Calculated properties

r2SCAN+rVV10 gives a Fe$_{In}$ center in AgInTe$_{2}$ (space group #122) (1 out of 10) a calculated widest gap near the Fermi level of 0.375 eV and a calculated gap between filled and empty levels of 0.375 eV. In the lab, undoped AgInTe2 (I-42d) shows a band gap of 0.96 eV. DFT (r2SCAN) gives a (110)-oriented surface of CaSc$_{2}$In$_{3}$ (space group #123) (10.1 Å thick film) a work function of 3.63 eV. r2SCAN+SOC predicts that La3Y5S8 (space group R-3m) has a density of states within about 0.4 eV of the Fermi level of 0.482 states/eV per atom. BEEF-vdW gives a (100)-oriented surface of Cd$_{4}$ZnS$_{4}$Te (space group #119) (4.1 Å thick film) an ionization energy of 5.35 eV. DFT (r2SCAN) gives ScPd$_{6}$PbGe (space group #174) a density of states within about 0.4 eV of the Fermi level of 0.300 states/eV per atom, a shear modulus (Hill average) of 36.60 GPa, a Young's modulus (Hill average) of 100.6 GPa, an energy of mixing from ScPd6Ge2 and ScPd6Pb2 in the P-62m structure of 13.95 meV/atom, a Poisson's ratio (Hill average) of 0.374 and a longitudinal speed of sound in a polycrystal of 4.122 km/s. HISS gives a Li$_{Zn}$ center (next to 4 S) in Mg$_{2}$Zn$_{2}$S$_{3}$Se (space group #160) (1 out of 8) a calculated gap between filled and empty levels of 0.000 eV. vdW-DF2 predicts that a Cd$_{Sn}$ center (next to 4 Ag and 8 Cu) in Ag$_{3}$Cu$_{3}$Sn$_{2}$ (space group #99) (1 out of 8) (remark: doubtful: it includes the strain energy of another functional's geometry) has a substitution energy of -0.37 eV. hybrid DFT (HSE06) gives a P$_{Zn}$ center in ZnMoO$_{4}$ (space group #13) (1 out of 4) a substitution energy of 0.28 eV. DFT (PBEsol) predicts that Au$_{3}$O$_{4}$ (space group #14) has a density of states within about 0.4 eV of the Fermi level of 0.381 states/eV per atom. DFT (PBEsol) predicts that LaPdZn (space group P31m) has a density of states within about 0.4 eV of the Fermi level of 0.667 states/eV per atom. r2SCAN+rVV10 gives a Ni$_{Ge}$ center in thortveitite-type Sc$_{2}$Ge$_{2}$O$_{7}$ (1 out of 8) a net spin moment of the cell of 4 μB and a largest spin moment on one atom of 2.081 μB. SOGGA gives a V$_{Pt}^{×}$ center (site 2 of 3) in La$_{2}$Pt$_{4}$Ga$_{3}$Al (space group #115) (30-atom host supercell) a density of states within about 0.4 eV of the Fermi level of 0.641 states/eV per atom. HISS gives a (010) film of PtNi2 (about 11 Å thick, with Pd for the outermost Ni) a calculated band gap of 0.00 eV. HISS gives a (100)-oriented surface of Rh$_{2}$Ge (space group #62) (5.4 Å thick film) a work function of 4.94 eV. DFT (LDA) gives URh2B2C (space group I4/mmm) a density of states within about 0.4 eV of the Fermi level of 1.131 states/eV per atom, a spin polarisation near the Fermi level of 53.61 % and a largest spin moment on one atom of 1.456 μB. WC predicts that a Ti$_{Mg}$ center in wurtzite MgTe (1 out of 24) (remark: doubtful: it includes the strain energy of another functional's geometry) has a substitution energy of 1.86 eV.